First-principles data

Compound & Space group & Theory & Volume [Å³ per atom] & expt. \\
\hline
InGa3BP5 & Cm & PET-OMat-S (machine-learned potential) & 20.0 & - \\
tetragonal ordered Ag2Te0.5Se2.5 & I4/m & WC & 21.0 & - \\
TaPt3 & Pmmn & PET-OMat-S (machine-learned potential) & 15.9 & volume 15.39 Å³/atom (diffraction) \\
monoclinic C4CrMo4Ta & P2/m & r²SCAN+rVV10 & 11.5 & - \\
trigonal Pb6Se5Te & P-3m1 & r2SCAN & 30.3 & - \\
tetragonal Bi2MgSn & I-42d & r2SCAN & 37.7 & - \\
tetragonal As2CuHo & P4/nmm & r2SCAN & 18.5 & volume 18.34 Å³/atom (diffraction) \\
CrB-type VB & Cmcm & LDA & 8.6 & volume 9.16 Å³/atom (295 K, diffraction) \\
Ba2SiS4 & P21/m & MACE-MPA-0 (machine-learned potential) & 28.1 & - \\
Ag2GaBO4 & I-4 & r2SCAN & 11.3 & - \\
half-Heusler MnPtSn & - & r²SCAN+rVV10 & 19.7 & volume 20.47 Å³/atom (diffraction) \\
tetragonal GaNiSc2 & P4/mmm & r2SCAN & 17.1 & - \\